Simulation summary

GGA-PBE run on body-centered cubic Ta finished: bulk modulus = 195 GPa; vs experimental value: bulk modulus = 194 GPa (bcc, ultrasonic)
MS2 run on Al8P7As (space group Cm) finished: calculated smallest direct gap = 1.928 eV
PET-OMAD-S (machine-learned potential) run on wurtzite SiC, -0.5% strain applied along the [0001] axis finished: volume = 10.3 Å³ per atom; vs experimental value: unstrained SiC (P63mc): volume = 10.34 Å³/atom (diffraction)
PET-OMAD-S (machine-learned potential) run on RuPtIr2Si8 (space group P2/m), at 2.5 GPa finished: volume = 15.0 Å³ per atom